Calculated properties

1. hexagonal bismuth tellurochloride [P6_3mc]: PBE+D3 enthalpy of formation -0.64 eV atom⁻¹; vs observed: formation enthalpy = -165.2 kJ/mol (298 K, from decomposition vapour pressure data)
2. pyrophanite (manganese titanate): B3LYP enthalpy of formation -2.89 eV atom⁻¹; vs observed: formation enthalpy = -1354 kJ/mol, or -2.8077 eV/atom (298 K)
3. KTP-type thallium titanyl phosphate: LDA enthalpy of formation -2.64 eV atom⁻¹
4. rhombohedral rubidium chlorate [R3m]: RPBE (remark: it relaxed far from the starting structure) enthalpy of formation -0.61 eV atom⁻¹; vs observed: formation enthalpy = -392.4 kJ/mol (298 K)
5. tetragonal cesium palladium selenide (Cs2PdSe8) [I4_1/acd]: HSE enthalpy of formation -0.59 eV atom⁻¹
6. InAlP2 [I-42d]: revPBE enthalpy of formation -0.43 eV atom⁻¹
7. rock-salt hafnium carbide: B3LYP enthalpy of formation -0.99 eV atom⁻¹; vs observed: formation enthalpy = -230.3 kJ/mol (B1, 298 K)
8. zero-dimensional perovskite tetracesium lead hexabromide [R-3c]: GGA-PBE enthalpy of formation -1.60 eV atom⁻¹
9. cubic magnesium plumbide [Fm-3m]: revPBE+D3 enthalpy of formation -0.01 eV atom⁻¹; vs observed: formation enthalpy = -52.72 kJ/mol
10. inverse spinel iron orthotitanate [Imma]: BEEF-vdW enthalpy of formation -1.86 eV atom⁻¹; vs observed: Fe2TiO4 (spinel, Fd-3m): formation enthalpy = -1501.2 kJ/mol (298 K)
11. monoclinic CASN [Cc]: revPBE enthalpy of formation -1.14 eV atom⁻¹
12. orthorhombic antimony trifluoride [Ama2]: rev-vdW-DF2 enthalpy of formation -2.39 eV atom⁻¹; vs observed: formation enthalpy = -916 kJ/mol, or -2.37 eV/atom (298 K)